DFT results

At the PBE level, the (101) tetragonal FeO surface (space group P4₂/mmc) (7.4 Å film) (remark: not the ground state) shows a theoretical electronic band gap of 0.0 eV.

At the r²SCAN level, monoclinic InGaAlN₃ (space group Cm) shows a theoretical electronic band gap of 1.6 eV.

According to WC, monoclinic In₂Al₃Ga₅N₁₀ (space group Pm) has a theoretical electronic band gap of 0.7 eV.

According to r²SCAN+D3(BJ), a 2D slab of orthorhombic TaIrTe₄ (space group Pmn2₁) (1 layer) has a theoretical electronic band gap of 0.0 eV.

According to PBEsol, monoclinic Ge₂SiC (space group Cm) has a theoretical electronic band gap of 0.0 eV.

According to PBE0@PBE, orthorhombic HfGeO₄ (space group Cmmm) has a theoretical electronic band gap of 4.3 eV.

At the HSE06@PBE level, rhombohedral AlBN₂ (space group R3m) shows a theoretical electronic band gap of 4.5 eV.

According to HSE06, the (001) surface of clinopyroxene MgGeO3 (space group C2/c) (10.2 Å film) has a theoretical electronic band gap of 4.2 eV. As measured, bulk MgGeO3 (Pbca) has an optical gap of 5.68 eV (polycrystal, 295 K, diffuse reflectance).